InSbTe3 (R3m) was studied in r2SCAN+rVV10, where its computed band gap equals 0.49 eV. Mg2In2S5 (P-3m1) was studied in evGW0, where its computed band gap equals 2.89 eV. SbO2(OH) (Fdd2) was studied in HSE06, where its computed band gap equals 3.16 eV. Within HSE06, Cu2CdSiTeS3 (Cm) is found to have a computed band gap of 1.73 eV. Within HSE06, Zn8TeS7 (F-43m) is found to have a computed band gap of 2.46 eV. Within r2SCANh, BiInTe (P-3m1) is found to have a computed band gap of 0.20 eV. Ca2In2O5 (Pnma) was studied in HSE06, where its computed band gap equals 2.71 eV. Within evGW0, α-Al2O3 (R-3c) is found to have a computed band gap of 10.03 eV. In the lab, Al2O3 (R-3c) shows a band gap of 8.8 eV. beta-Si3N4 was studied in HSE06, where its computed band gap equals 5.78 eV. Experimentally, Si3N4 (amorphous) has a band gap of 5.0 eV (298 K). Mg7SiN6 (Ibam) was studied in HSE06, where its computed band gap equals 2.80 eV. Zn2Ga2Ti2O9 (C2/m) (ISPIN = 1) was studied in r2SCAN+U, where its computed band gap equals 2.42 eV. InAl2N3 (Cmc21) was studied in HSE06, where its computed band gap equals 3.51 eV. Within r2SCAN, HfTaC2 (R-3m) is found to have a computed band gap of 0.00 eV. Within HSE06, InAl(BO3)2 (R-3) is found to have a computed band gap of 6.04 eV. Within HSE06, RbBSe3 (P21/c) is found to have a computed band gap of 2.53 eV. GaS (R3m) was studied in TASK, where its computed band gap equals 2.58 eV. Experiment gives GaS (3-layer polytype, R3m) a band gap of 2.53 eV (nanostructure, optical). Cd5TeS4 (I-4m2) was studied in HSE06, where its computed band gap equals 1.32 eV. In the lab, CdS0.8Te0.2 (alloy, wurtzite, P63mc) shows an optical gap of 2.0 eV (film, direct allowed transition, optical transmission). K3ScSi2O7 (P63/mmc) (start: r²SCAN) was studied in GW (G0W0@r2SCAN), where its computed band gap equals 6.39 eV. MgB9N (R-3m) was studied in HSE06, where its computed band gap equals 2.37 eV. Ag2MgSnS4 (P-42m) was studied in HSE06, where its computed band gap equals 1.60 eV. Within HSE06, Al2SbAs (P-4m2) is found to have a computed band gap of 1.33 eV. pyrite-type MgTe2 (Pa-3) was studied in HSE06, where its computed band gap equals 1.82 eV. Sr2Cu2ZrS5 (C2/m) was studied in HSE06, where its computed band gap equals 0.86 eV. Within DD-r2SCANH with spin-orbit coupling, CoAsS (Pca21) is found to have a computed band gap of 1.41 eV. As measured, CoAsS (Pca21) has a band gap of 0.5 eV (cobaltite).